orthorhombic CBrN in #59 (-0.8% biaxial strain in the (010) plane) was studied in HSE06+D3, where its lattice constant a equals 4.109 Å, its lattice constant b equals 6.088 Å, its lattice constant c equals 5.694 Å, its density equals 2.470 g/cm³, its mean distance to the nearest neighbour equals 1.363 Å and its shortest distance from N to its first shell of neighbours equals 1.156 Å. In the lab, unstrained CBrN (Pmmn) shows a density of 2.015 g/cm³ (293 K).
trigonal Ga3Al3As2Sb4 in #156 was studied in r2SCAN, where its lattice constant a equals 4.239 Å, its lattice constant c equals 20.99 Å, its density equals 4.713 g/cm³ and its mean distance to the nearest neighbour equals 2.566 Å.
rhombohedral Hf-V-Rh compound Hf2V3Rh in #166 (+0.5% biaxial strain in the (0001) plane) was studied in r2SCAN, where its lattice constant a equals 5.158 Å, its lattice constant c equals 12.65 Å, its density equals 10.47 g/cm³, its mean distance to the nearest neighbour equals 2.728 Å, its shortest distance from Hf to its first shell of neighbours equals 3.024 Å and its longest distance from Hf to its first shell of neighbours equals 3.160 Å.
Cs2RbAsF6 in Fm-3m was studied in HSE06, where its lattice constant a equals 9.500 Å, its density equals 4.185 g/cm³, its mean distance to the nearest neighbour equals 2.382 Å, its shortest distance from Rb to its first shell of neighbours equals 2.696 Å and its longest distance from Rb to its first shell of neighbours equals 2.696 Å.
Within HSE06, layered hexagonal MgMoN2 (+1% uniaxial strain along [11-20]) is found to have a lattice constant a of 2.894 Å, a lattice constant c of 10.48 Å, a density of 6.436 g/cm³, a mean distance to the nearest neighbour of 2.108 Å, a shortest distance from Mg to its first shell of neighbours of 2.142 Å and a longest distance from Mg to its first shell of neighbours of 2.153 Å. Experiment gives unstrained MgMoN2 (P63/mmc) a = 2.924 Å (powder XRD).
monoclinic platinum tantalum niobium telluride PtTaNbTe6 in #8 (+3% biaxial strain in the (001) plane) was studied in r2SCAN+rVV10, where its lattice constant a equals 14.13 Å, its lattice constant b equals 3.694 Å, its lattice constant c equals 11.29 Å, its density equals 7.912 g/cm³, its mean distance to the nearest neighbour equals 2.718 Å and its shortest distance from Te to its first shell of neighbours equals 2.615 Å.
Nb6FeBi2 in P-62m (-3% biaxial strain in the (11-20) plane) was studied in r2SCAN, where its lattice constant a equals 7.431 Å, its lattice constant c equals 3.370 Å, its density equals 10.29 g/cm³, its mean distance to the nearest neighbour equals 2.681 Å, its longest distance from Nb to its first shell of neighbours equals 3.682 Å and its strain normal to the (11-20) plane equals 3.864 %.
BeZnTe2 in P-4m2 (-0.75% biaxial strain in the (001) plane) was studied in PBEsol, where its lattice constant a equals 4.088 Å, its lattice constant c equals 5.921 Å, its density equals 5.531 g/cm³, its mean distance to the nearest neighbour equals 2.489 Å, its shortest distance from Be to its first shell of neighbours equals 2.452 Å and its longest distance from Be to its first shell of neighbours equals 2.452 Å.
Within r2SCAN, tetragonal Co-Pt-Ni-Al compound CoPtNi3Al5 in #107 (+3% biaxial strain in the (001) plane) is found to have a lattice constant a of 4.149 Å, a lattice constant c of 28.63 Å, a density of 7.616 g/cm³, a mean distance to the nearest neighbour of 2.496 Å, a shortest distance from Al to its first shell of neighbours of 2.472 Å and a longest distance from Al to its first shell of neighbours of 2.934 Å.
Within r2SCAN, ZrTi2PdSi4 in Pm (+0.8% biaxial strain in the (010) plane) is found to have a lattice constant a of 5.212 Å, a lattice constant b of 3.674 Å, a lattice constant c of 6.587 Å, a density of 5.360 g/cm³, a mean distance to the nearest neighbour of 2.534 Å and a shortest distance from Ti to its first shell of neighbours of 2.569 Å.
orthorhombic Fe-Co-Pt-Pd compound FeCoPtPd in #47 was studied in PBEsol, where its lattice constant a equals 3.703 Å, its lattice constant b equals 3.749 Å, its lattice constant c equals 3.757 Å, its density equals 13.26 g/cm³ and its mean distance to the nearest neighbour equals 2.635 Å.
Within HSE06, monoclinic Pb6SSeTe4 in #8 is found to have a lattice constant a of 19.66 Å, a lattice constant b of 4.498 Å, a lattice constant c of 9.093 Å, a density of 7.926 g/cm³, a mean distance to the nearest neighbour of 3.076 Å and a β of the conventional cell of 103.6 °.
Ba4Zn6TlSiSn8 in I-42m was studied in r2SCAN (remark: doubtful: the k-mesh, or the interpolation on it, may be too coarse), where its lattice constant a equals 6.947 Å and its lattice constant c equals 22.05 Å.
Within r2SCAN, rhombohedral Rh-Pd compound Rh2Pd3 in #166 (-0.8% uniaxial strain along [1-100]) is found to have a lattice constant a of 2.726 Å, a lattice constant c of 33.48 Å, a density of 12.07 g/cm³, a mean distance to the nearest neighbour of 2.686 Å, a shortest distance from Pd to its first shell of neighbours of 2.726 Å and a longest distance from Pd to its first shell of neighbours of 2.789 Å.
Within r2SCAN, rhombohedral magnesium zinc telluride MgZn6Te7 in #160 is found to have a lattice constant a of 4.352 Å, a lattice constant c of 74.89 Å, a density of 5.311 g/cm³, a mean distance to the nearest neighbour of 2.654 Å, a shortest distance from Mg to its first shell of neighbours of 2.730 Å and a longest distance from Mg to its first shell of neighbours of 2.797 Å.
Within PBEsol, Fe2MnPd in Fm-3m (at 20 GPa) is found to have a lattice constant a of 5.648 Å, a density of 10.07 g/cm³, a mean distance to the nearest neighbour of 2.446 Å, a shortest distance from Pd to its first shell of neighbours of 2.446 Å and a longest distance from Pd to its first shell of neighbours of 2.446 Å.